DFT results

Crystal & Space group & System & Method & Remark & Result & experimental value \\
\hline
PdCoOSe & R3m & - & r2SCAN & - & electronic DOS in a window of about ±0.2 eV centered on the Fermi energy 0.448 states/eV per atom; average Fermi velocity 2.735 10⁵ m/s & - \\
Zr5NiSb3 & P63/mcm & - & PBE & - & net spin moment 0.00 μB per atom & - \\
Hf$_{2}$ZrSiO$_{8}$ & Amm2 & - & r²SCANh & - & computed minimum vertical band gap 5.040 eV & - \\
Li$_{2}$NbBiO$_{6}$ & R3 & - & LDA & - & directional harmonic mean hole mass ⟨1/m$_{h}$*⟩⁻¹ 1.992 mₑ; G$_{VRH}$ 33.18 GPa; modulus of elasticity (Hill average) 87.35 GPa; elastic stiffness constant C$_{11}$ 173.3 GPa; elastic stiffness constant C$_{12}$ 89.63 GPa & - \\
cubic Mn$_{3}$Ga & Fm-3m & (001)-plane biaxial strain: +1%, cell clamped out of plane & PBE & not the ground state & average Fermi velocity 1.502 10⁵ m/s; largest local magnetic moment (spin contribution) 1.370 μ_B; E(ε) − E(0) 2.154 meV atom⁻¹; mean biaxial stress (tension positive) 3.785 GPa & unstrained Mn3Ga (I4/mmm): ordered moment = 3 μB (powder, for Mn, neutron diffraction) \\
Zn$_{4}$S$_{3}$Se & P3m1 & - & GW (G0W0 from PBEsol) & - & computed minimum vertical band gap 2.641 eV & - \\
Co$_{2}$NiCu & Cm & - & MACE-MPA-0 (machine-learned potential) & - & cell volume per atom 11.2 Å³ per atom & - \\
MnFeBr$_{4}$ & - & 2D form, uniaxially strained in-plane by +2%, normal to a shortest lattice vector & r2SCAN & - & largest local magnetic moment (spin contribution) 4.472 μ_B & - \\
ZnGa$_{6}$SiN$_{8}$ & P-42m & - & mBJ & - & electron effective mass 0.25 mₑ & - \\
GeSi$_{3}$O$_{8}$ & C2/m & (100)-plane biaxial strain: +1%, cell clamped out of plane & PBEsol & - & mean NN distance 1.792 angstrom; minimum first-shell distance around Ge 1.874 angstrom; first-shell Ge bond distance (max.) 1.911 angstrom & - \\
AlNb & P4/mmm & with the lattice vectors of AlMn & PBE & - & electronic DOS in a window of about ±0.2 eV centered on the Fermi energy 0.542 states/eV per atom; G$_{VRH}$ 97.42 GPa; modulus of elasticity (Hill average) 266.4 GPa; elastic stiffness constant C$_{11}$ 472.8 GPa; elastic stiffness constant C$_{12}$ 241.3 GPa; elastic stiffness constant C$_{13}$ 291.4 GPa & - \\
MoAlN$_{2}$ & P4/mmm & - & PBEsol & - & theoretical density 6.687 g cm⁻³; mean NN distance 2.079 angstrom; lattice constant a 2.940 angstrom; c-axis lattice parameter 4.336 angstrom; average Al-site bond length (6 nearest neighbors) 2.109 angstrom & - \\
alpha-Al$_{2}$O$_{3}$ & - & - & PBE & - & theoretical density 3.851 g cm⁻³; mean NN distance 1.876 angstrom; lattice constant a 4.815 angstrom; c-axis lattice parameter 13.14 angstrom; average Al-site bond length (6 nearest neighbors) 1.935 angstrom & density = 3950 kg/m³ (fiber FP), a = 4.758 Å (sapphire) \\
Cs$_{2}$AuInI$_{6}$ & P4/mmm & - & PBE & - & ΔH$_{f}$ -0.95 eV per atom & - \\
Ta$_{3}$SnS$_{6}$ & P6$_{3}$/mcm & (11-20)-plane biaxial strain: -1.6% & MACE-MPA-0 (machine-learned potential) & - & cell volume per atom 21.1 Å³ per atom & - \\
ZnAl2O4 spinel & Fd-3m & +3% biaxial strain in the (001) plane, other dimensions held & GLLB-SC & doubtful & directional harmonic mean hole mass ⟨1/m$_{h}$*⟩⁻¹ 1.018 mₑ & - \\
PtNi$_{3}$Al$_{4}$ & P4/mmm & (001)-plane biaxial strain: +0.8% & r2SCAN & - & D(E$_{F}$) 0.407 states/eV per atom & - \\
CdHgCl$_{4}$ & C2/m & - & PBE+D3(BJ) & - & computed electronic band gap 2.33 eV & - \\
LaCrGe3 & P63/mmc & +3% uniaxial strain along [11-20], other dimensions held & vdW-DF-cx & - & net spin moment 0.27 μB per atom & unstrained LaCrGe3 (hexagonal, P63/mmc): saturation moment per atom = 0.25 μB \\
Li$_{3}$Cu$_{3}$PAs & P3m1 & - & RPBE & - & electronic DOS in a window of about ±0.2 eV centered on the Fermi energy 0.062 states/eV per atom & - \\
CrTi$_{5}$ZrN$_{7}$ & I4mm & sheared by +3.6% between the [001] and [100] axes & MACE-MPA-0 (machine-learned potential) & - & E(ε) − E(0) 3.776 meV atom⁻¹; shear component of the stress tensor 3.411 GPa & - \\
NbTaRuCo$_{5}$ & Pmm2 & P = 2.5 GPa & r2SCAN & - & lattice constant a 3.633 angstrom; cell parameter along the b axis 3.649 angstrom; c-axis lattice parameter 7.293 angstrom; theoretical density 11.50 g cm⁻³; mean NN distance 2.546 angstrom; minimum first-shell distance around Nb 2.542 angstrom & - \\
MgZn$_{3}$SSe$_{3}$ & Pm & - & PBE0@PBE & - & computed minimum vertical band gap 3.360 eV & - \\
BaPbSn$_{2}$O$_{6}$ & P4/mmm & uniaxially strained by +1% along [001] & r2SCAN & doubtful & directional harmonic mean hole mass ⟨1/m$_{h}$*⟩⁻¹ 1.439 mₑ & - \\